DFT results

According to DFT-PBE, Nd2SbO2 [I4/mmm] (-2% biaxial strain parallel to (110)) (remark: doubtful: the cell may not be fully relaxed) has a lattice constant a of 3.943 angstrom, a crystal density of 7.034 g/cm³, an avg. NN distance rNN of 2.541 angstrom, a distance from neodymium to the closest atom in its first coordination shell of 2.300 angstrom, a longest center-to-vertex distance in the Nd coordination polyhedron of 2.300 angstrom and a (110) out-of-plane strain of 0.828 %. When unstrained Nd2SbO2 (I4/mmm) is measured, a = 3.965 Å (single crystal, 293 K, single-crystal X-ray diffraction).

According to DFT-PBEsol, MoCSi [I4mm] (+0.8% biaxial strain parallel to (001)) has a lattice constant a of 2.899 angstrom, a lattice constant c of 8.240 angstrom, a crystal density of 6.523 g/cm³, an avg. NN distance rNN of 2.257 angstrom, a distance from carbon to the closest atom in its first coordination shell of 2.182 angstrom and a longest center-to-vertex distance in the C coordination polyhedron of 2.182 angstrom.

According to DFT-r2SCAN, HfNb3O8 [Pmmm] has a lattice constant a of 3.020 angstrom, a unit-cell parameter b of 6.865 angstrom, a lattice constant c of 6.941 angstrom, a crystal density of 6.752 g/cm³, an avg. NN distance rNN of 2.031 angstrom and a distance from hafnium to the closest atom in its first coordination shell of 2.054 angstrom.

According to DFT-PBEsol, GeSiN2O [Cm] (-0.75% biaxial strain parallel to (100)) has a lattice constant a of 10.20 angstrom, a unit-cell parameter b of 2.961 angstrom, a lattice constant c of 4.744 angstrom, a crystal density of 3.773 g/cm³, an avg. NN distance rNN of 1.702 angstrom and a distance from germanium to the closest atom in its first coordination shell of 1.767 angstrom.

According to DFT-PBEsol, La2YAl3O9 [Cmmm] (+2.4% biaxial strain parallel to (001)) has a lattice constant a of 5.420 angstrom, a unit-cell parameter b of 16.24 angstrom, a lattice constant c of 3.681 angstrom, a crystal density of 6.064 g/cm³, an avg. NN distance rNN of 2.033 angstrom and a distance from aluminum to the closest atom in its first coordination shell of 1.840 angstrom.

At the DFT-PBE level, ScGa2AlN4 [P3m1] (+2.4% biaxial strain parallel to (0001)) shows a lattice constant a of 3.344 angstrom, a lattice constant c of 10.38 angstrom, a crystal density of 4.416 g/cm³, an avg. NN distance rNN of 1.978 angstrom, a distance from nitrogen to the closest atom in its first coordination shell of 1.889 angstrom and a longest center-to-vertex distance in the N coordination polyhedron of 2.152 angstrom.

At the DFT-PBE level, HfZr2TiO8 [P-4m2] shows a lattice constant a of 3.566 angstrom, a lattice constant c of 10.55 angstrom, a crystal density of 6.648 g/cm³ and an avg. NN distance rNN of 2.031 angstrom.

According to PBE+U, Pb2VO4 [P42/mbc] has a lattice constant a of 8.679 angstrom and a lattice constant c of 6.199 angstrom.